{"formula": "MgGaAlSe2Te2", "sg": "C2", "xc": "PBEsol", "volume [Å³ per atom]": 28.2}
{"formula": "As2O3", "sg": "No. 5", "xc": "PET-MAD-S 1.6+D3(BJ) (machine-learned potential)", "volume [Å³ per atom]": 16.7, "experimental value": "As2O3 (P21/c): volume = 15.30 Å³/atom (diffraction)"}
{"formula": "Sc5SnTe5", "sg": "No. 12", "xc": "MACE-MPA-0 (machine-learned potential)", "volume [Å³ per atom]": 27.7}
{"formula": "Sc2IrAg", "sg": "No. 225", "xc": "PBEsol", "volume [Å³ per atom]": 17.5}
{"formula": "Zn4TeSSe2", "sg": "No. 6", "xc": "WC", "volume [Å³ per atom]": 22.8}
{"formula": "Ni2AgCuAl6", "sg": "P3m1", "xc": "r2SCAN", "volume [Å³ per atom]": 14.7}
{"formula": "InSn3", "sg": "No. 139", "xc": "PET-MAD-S 1.6 (machine-learned potential)", "remark": "doubtful: it relaxed to a cell whose proportions differ from the given one's by over 8%", "volume [Å³ per atom]": 26.7}
{"formula": "La2Pd2Cu", "sg": "No. 71", "xc": "PET-OMat-S (machine-learned potential)", "volume [Å³ per atom]": 22.5}
{"formula": "Au6AgSn8", "sg": "No. 148", "xc": "r2SCAN", "volume [Å³ per atom]": 24.0}
{"formula": "MgHgPbSiP4", "sg": "No. 82", "xc": "PBEsol", "volume [Å³ per atom]": 23.4}
{"formula": "Ta3VPt4", "sg": "No. 42", "xc": "PBEsol", "volume [Å³ per atom]": 15.5}
{"formula": "V6MoMn", "sg": "No. 123", "xc": "PBEsol", "volume [Å³ per atom]": 12.8}
{"formula": "BeZnSiGeAs4", "sg": "No. 82", "xc": "r2SCAN", "volume [Å³ per atom]": 20.7}
{"formula": "Hg3Zn2SeTe4", "sg": "No. 44", "xc": "HSE06", "volume [Å³ per atom]": 31.4}
{"formula": "K2PdSe2", "sg": "No. 36", "xc": "PBEsol", "volume [Å³ per atom]": 27.3}
{"formula": "Sc3RhGa3Si2", "sg": "No. 189", "xc": "r2SCAN", "volume [Å³ per atom]": 16.8}